First-principles data

[r2SCAN] MgAgAu₄ (space group C2/m), (010) face, 2 Au termination above MgAg: work function = 4.8 eV
[DD-RSH-CAM] chalcopyrite copper gallium sulfide, antisite Cu on the Ga sublattice: transition level above valence band (0/-1) = 0.78 eV, transition level below conduction band (0/-1) = 1.98 eV, transition level above valence band (-1/-2) = 2.06 eV, transition level below conduction band (-1/-2) = 0.71 eV
[r2SCAN] C15 CaNi2 (space group Fd-3m), (110) surface, ending in CaNi over Ni: work function = 3.0 eV
[r2SCAN] ErNiB₄ (space group Pbam), (010) face, 2 B termination above Er: tensile surface stress averaged over directions = 2.3 N/m
[r2SCAN+rVV10] HgSTe (Te fraction 0.262) (space group P3₂21), random solid solution: mixing energy = 21.7 meV/atom, interaction parameter = 0.225 eV per shared site, density = 8.24 g/cm³, volume above Vegard's law = 1.6 %
[r2SCAN] orthorhombic Ni₃Sb, (100) face, Ni₃Sb termination above Ni₃Sb: outer atoms move out from slab middle (Ni) = -0.08 Å, outer atoms move out from slab middle (Sb) = 0.15 Å
[HSE06] rubidium hypophosphite (space group Pnma), (001) face, 2 H termination above Rb, from the bulk band edges: ionization potential = 6.6 eV
[HSE06] sodium ditellurite (space group C2/c), C incorporated on the O sublattice, crystallographic site 8f, atomic coordinates (0.15, 0.5, 0.25) (remark: further charges may be stable): transition level above valence band (+3/+2) = 0.35 eV, transition level below conduction band (+3/+2) = 3.74 eV, transition level above valence band (+2/-2) = 2.85 eV, transition level below conduction band (+2/-2) = 1.24 eV
[HSE06] Sn₂Nb₂O₇ (space group C2/m), (001) face, a half-occupied layer of Sn termination above O, from the bulk band edges: electron affinity = 2.6 eV
[HSE06] alpha-cesium bifluoride (space group I4/mcm), (100) face, F termination above CsH, from the bulk band edges: ionization potential = 8.9 eV
[r2SCAN with HSE06 band edges] Ba₂Mg(BO₃)₂ (space group R3̄m), Si incorporated on the B sublattice, at the defect's most favorable μ limit: formation energy with Fermi level in mid gap = 2.39 eV
[r2SCAN] ErPt₂Si₂ (space group I4/mmm), (103) face, Pt termination above Si: work function = 4.2 eV
[r2SCAN] Ag₄P₂S₇ (space group C2/c), (110) face, S termination above Ag and 2 S: surface energy = 0.3 J/m2
[HSE06] 4H-silicon carbide (space group P6₃mc), defect pair of B incorporated on the C sublattice and O incorporated on the C sublattice: net spin moment (charge +1) = 0 μB, net spin moment (charge 0) = 1 μB, net spin moment (charge -1) = 0 μB
[r2SCAN] BiAl(BO3)2 (space group C2), (001) surface, ending in half a plane of Bi over O: outer atoms move out from slab middle (Bi) = -0.85 Å
[HSE06] Ba₆Fe₈S₁₅ (space group I4/m), (110) face, S termination above Ba, from the bulk band edges: electron affinity = 3.5 eV
[r2SCAN+rVV10 with HSE06 band edges] trigonal cesium bismuth bromide, interstitial Br, at the defect's most favorable μ limit: formation energy with Fermi level in mid gap = 1.08 eV
[r2SCAN] Ge0.881Ti0.119O2 (space group P42/mnm), random alloy: formation energy = -2.0 eV/atom
[r2SCAN on a learned potential's paths] BiScO3 (space group C2/c), O migration by the vacancy mechanism, charge: -2, path: the easiest: migration barrier = 0.57 eV
[r2SCAN] 6H-zinc sulfide (space group P6₃mc), (112̄0) face, ZnS termination above ZnS: tensile surface stress averaged over directions = 0.1 N/m
[r2SCAN on a learned potential's paths] CdZn₇Se₈ (space group F4̄3m), Znᵢ diffusion, ion charge: 2, path: the easiest: migration barrier = 0.74 eV
[r2SCAN] monoclinic zirconia, Mgᵢ diffusion, doubly positive (remark: this method missed its lab check): migration barrier (in all three dimensions) = 2.53 eV
[r2SCAN] Sc7Te (space group Cmcm), (001) surface, ending in half a plane of ScTe over Sc: surface energy = 1.1 J/m2
[r2SCAN] ScCu₂Si₂ (space group I4/mmm), (001) face, Si termination above Sc: work function = 5.1 eV
[HSE06] Y₂ZnSe₄ spinel, (100) face, a half-occupied layer of Zn termination above Y₂Se₄, from the bulk band edges: ionization potential = 6.0 eV
[r2SCAN] Ca₅AgO₆ (space group C2/m), (111) face, Ca₂O₂ termination above CaAgO₂: empty surface states below conduction bottom = 0.16 eV, tensile surface stress averaged over directions = 2.3 N/m
[r2SCAN with HSE06 band edges] β-silicon nitride, Er incorporated on the Si sublattice (remark: further charges may be stable): unpaired electrons outside 4f shells (charge 0) = 1, unpaired electrons outside 4f shells (charge -1) = 0.00
[DD-RSH-CAM] SrCa₃Te₄ (space group Cmmm), H interstitial: transition level above valence band (+1/-1) = 1.30 eV, transition level below conduction band (+1/-1) = 1.45 eV
[r2SCAN with HSE06 band edges] Ba3MgNb2O9 (space group P-3m1), interstitial H (remark: further charges may be stable): transition level above valence band (+1/0) = 3.80 eV, transition level below conduction band (+1/0) = 0.47 eV
[r2SCAN+rVV10] Ag2CdSnS4 (space group I-42m), (001) surface, ending in half a plane of Ag over 2 S: tensile surface stress averaged over directions = 0.1 N/m
[r2SCAN] copper chromite (space group I4₁/amd): magnetic moment = 0.0 μB/atom [measured: net moment 0.104 μB/atom (at 2 K, by SQUID magnetometry, on a powder)]
[DD-RSH-CAM] Ag₂CdSiS₄ (space group Pmn2₁), Ag-site vacancy: transition level above valence band (+1/-1) = 0.44 eV, transition level below conduction band (+1/-1) = 2.30 eV